* NaLuS2 (sodium lutetium sulfide) (space group R-3m): revPBE harmonic mean of the directional hole effective masses 0.518 m₀
* Ga2YLaO6 (space group P-3m1), using the LaYLu2O6 cell parameters: DFT-PBE lowest optical phonon frequency at Γ (imaginary shown as negative) 35.36 cm^-1, ⟨ε∞⟩ 4.757, orientationally averaged refractive index in the long-wavelength limit 2.181
* BaSrTi2O6 (BST50) (space group R3m), biaxially strained by +2% in the (0001) plane, cell otherwise fixed: DFT-PBEsol average nearest-neighbor distance ⟨dNN⟩ 2.053 Å, minimum first-shell distance around Sr 2.688 Å, maximum first-shell bond length around strontium 2.934 Å
* Li4AgF5 (space group C2/m): PET-MAD-S 1.6+D3(BJ) (machine-learned potential) (remark: without LO-TO splitting) top zone-centre optical mode 554 cm^-1
* t-lanthanum vanadate, -1% biaxial strain parallel to (100): DFT-PBE c 6.500 Å, density 4.592 g/cm³, average nearest-neighbor distance ⟨dNN⟩ 1.845 Å, minimum first-shell distance around V 1.721 Å, maximum first-shell bond length around vanadium 1.724 Å, ε⊥ (normal to the (100) plane) 0.601 % [expt.: unstrained LaVO4 (I41/amd): a = 7.458, c = 6.542 Å (X-ray diffraction)]
* IrPtSi2 (space group Pmn21), +0.5% uniaxial strain along [100]: DFT-PBE average volume per atom 14.9 Å³ per atom
* GeSb2Te4 (GST124), two-dimensional crystal: DFT-HSE06 electron affinity 3.98 eV
* Bi2Te3 (bismuth(III) telluride) (space group R-3m): PBE+D3(BJ) (remark: doubtful: the gap is so narrow that the bands may be inverted) effective mass of electrons 0.09 m₀ [expt.: electron mass = 0.58 m_e (tetradymite, density-of-states)]